{"formula": "cubic La12Fe6Sn", "sg": "#204", "xc": "r2SCAN", "maximum local moment m_max [Bohr magnetons]": 2.34, "μ_0M_s [T]": 0.00, "magnitude of the spin polarization at the Fermi level [%]": 0.00, "energy gain of the FM state over the most stable alternative spin configuration [meV per magnetic atom]": -22}
{"formula": "Ti4Cr2AlSn", "sg": "P-4m2", "xc": "r2SCAN", "maximum local moment m_max [Bohr magnetons]": 3.25, "μ_0M_s [T]": 0.08, "magnitude of the spin polarization at the Fermi level [%]": 78}
{"formula": "trigonal Sc2HfN", "sg": "#156", "xc": "r2SCAN", "remark": "the magnetic order is undecided", "maximum local moment m_max [Bohr magnetons]": 0.21, "μ_0M_s [T]": 0.00, "magnitude of the spin polarization at the Fermi level [%]": 2, "energy gain of the FM state over the most stable alternative spin configuration [meV per magnetic atom]": -1}
{"formula": "monoclinic CoCrF7", "sg": "#12", "xc": "r2SCAN+U+rVV10", "maximum local moment m_max [Bohr magnetons]": 3.12, "μ_0M_s [T]": 0.00, "energy gain of the FM state over the most stable alternative spin configuration [meV per magnetic atom]": -62}
{"formula": "rhombohedral ZrFe3", "sg": "#160", "xc": "r2SCAN", "maximum local moment m_max [Bohr magnetons]": 3.16, "μ_0M_s [T]": 1.28, "magnitude of the spin polarization at the Fermi level [%]": 3, "energy gain of the FM state over the most stable alternative spin configuration [meV per magnetic atom]": 71.1}
{"formula": "monoclinic LiMoO3", "sg": "#9", "xc": "r2SCAN+U", "remark": "the magnetic order is undecided", "maximum local moment m_max [Bohr magnetons]": 0.49, "μ_0M_s [T]": 0.00, "energy gain of the FM state over the most stable alternative spin configuration [meV per magnetic atom]": 0.0}
{"formula": "orthorhombic KBa2Nb2MoO9", "sg": "#63", "xc": "r2SCAN", "maximum local moment m_max [Bohr magnetons]": 1.29, "μ_0M_s [T]": 0.00, "energy gain of the FM state over the most stable alternative spin configuration [meV per magnetic atom]": -163}
{"formula": "trigonal CoPt2Te4", "sg": "#156", "xc": "r2SCAN+rVV10", "maximum local moment m_max [Bohr magnetons]": 2.16, "magnitude of the spin polarization at the Fermi level [%]": 19}
{"formula": "orthorhombic Ti2RuO5", "sg": "#31", "xc": "r2SCAN+U", "maximum local moment m_max [Bohr magnetons]": 1.02, "μ_0M_s [T]": 0.00, "magnitude of the spin polarization at the Fermi level [%]": 0.00}
{"formula": "tetragonal Fe2ZnAl", "sg": "#139", "xc": "r2SCAN", "maximum local moment m_max [Bohr magnetons]": 2.70, "μ_0M_s [T]": 0.00, "magnitude of the spin polarization at the Fermi level [%]": 0.00, "energy gain of the FM state over the most stable alternative spin configuration [meV per magnetic atom]": -52.2}
{"formula": "orthorhombic GdMoO3", "sg": "#62", "xc": "r2SCAN+U", "remark": "the magnetic order is undecided", "maximum local moment m_max [Bohr magnetons]": 6.84, "μ_0M_s [T]": 0.00, "energy gain of the FM state over the most stable alternative spin configuration [meV per magnetic atom]": -52}
{"formula": "MnO", "sg": "P63/m", "xc": "r2SCAN+U", "maximum local moment m_max [Bohr magnetons]": 3.95, "μ_0M_s [T]": 0.00, "energy gain of the FM state over the most stable alternative spin configuration [meV per magnetic atom]": -112, "observed": "MnO (rocksalt with rhombohedral distortion below the Neel temperature, Fm-3m): ordered moment 4.892 μB (for Mn)"}
{"formula": "orthorhombic tricobalt boride (Co3B)", "sg": "#63", "xc": "r2SCAN", "maximum local moment m_max [Bohr magnetons]": 1.65, "μ_0M_s [T]": 1.36, "magnitude of the spin polarization at the Fermi level [%]": 60, "energy gain of the FM state over the most stable alternative spin configuration [meV per magnetic atom]": 58, "observed": "Co3B (Pnma): ordered moment 1.116 μB (for Co, saturation magnetization), saturation moment per atom 0.84 μB (printed per 3d atom)"}
{"formula": "tetragonal NdTi5Sb", "sg": "#139", "xc": "r2SCAN", "remark": "4f moments left out; the magnetic order is undecided", "maximum local moment m_max [Bohr magnetons]": 0.91, "μ_0M_s [T]": 0.05, "magnitude of the spin polarization at the Fermi level [%]": 15, "energy gain of the FM state over the most stable alternative spin configuration [meV per magnetic atom]": -40}
{"formula": "monoclinic V2Mn3", "sg": "#12", "xc": "r2SCAN", "maximum local moment m_max [Bohr magnetons]": 3.27, "μ_0M_s [T]": 0.00, "magnitude of the spin polarization at the Fermi level [%]": 0.00}
{"formula": "triclinic ZrCo2Ag", "sg": "#2", "xc": "r2SCAN", "remark": "the magnetic order is undecided", "maximum local moment m_max [Bohr magnetons]": 1.68, "μ_0M_s [T]": 0.00, "magnitude of the spin polarization at the Fermi level [%]": 0.00, "energy gain of the FM state over the most stable alternative spin configuration [meV per magnetic atom]": -3}
{"formula": "monoclinic UNb3", "sg": "#11", "xc": "r2SCAN", "remark": "the magnetic order is undecided", "maximum local moment m_max [Bohr magnetons]": 0.24, "μ_0M_s [T]": 0.03, "magnitude of the spin polarization at the Fermi level [%]": 0.00, "energy gain of the FM state over the most stable alternative spin configuration [meV per magnetic atom]": 1}
{"formula": "trigonal TiMoF8", "sg": "#147", "xc": "r2SCAN+U+rVV10", "remark": "the magnetic order is undecided", "maximum local moment m_max [Bohr magnetons]": 0.98, "μ_0M_s [T]": 0.05, "energy gain of the FM state over the most stable alternative spin configuration [meV per magnetic atom]": -12}
{"formula": "cubic Ti2V11Al3", "sg": "#221", "xc": "r2SCAN", "maximum local moment m_max [Bohr magnetons]": 1.92, "μ_0M_s [T]": 0.00, "energy gain of the FM state over the most stable alternative spin configuration [meV per magnetic atom]": -317}
{"formula": "rhombohedral NiMnN2", "sg": "#166", "xc": "r2SCAN", "remark": "the magnetic order is undecided", "maximum local moment m_max [Bohr magnetons]": 2.44, "μ_0M_s [T]": 0.31, "magnitude of the spin polarization at the Fermi level [%]": 76, "energy gain of the FM state over the most stable alternative spin configuration [meV per magnetic atom]": -3.9}
{"formula": "triclinic ZnNbF6", "sg": "#2", "xc": "r2SCAN+rVV10", "remark": "the magnetic order is undecided", "maximum local moment m_max [Bohr magnetons]": 0.49, "μ_0M_s [T]": 0.00, "energy gain of the FM state over the most stable alternative spin configuration [meV per magnetic atom]": -1}
{"formula": "In2RuO5", "sg": "P-3m1", "xc": "r2SCAN", "remark": "the magnetic order is undecided", "maximum local moment m_max [Bohr magnetons]": 1.03, "μ_0M_s [T]": 0.00}
{"formula": "orthorhombic NiRuSbO6", "sg": "#65", "xc": "r2SCAN+U", "maximum local moment m_max [Bohr magnetons]": 1.65, "μ_0M_s [T]": 0.00, "energy gain of the FM state over the most stable alternative spin configuration [meV per magnetic atom]": -107}
{"formula": "monoclinic NbMoO2", "sg": "#6", "xc": "r2SCAN", "remark": "the magnetic order is undecided", "maximum local moment m_max [Bohr magnetons]": 0.50, "μ_0M_s [T]": 0.15, "magnitude of the spin polarization at the Fermi level [%]": 28, "energy gain of the FM state over the most stable alternative spin configuration [meV per magnetic atom]": 0.0}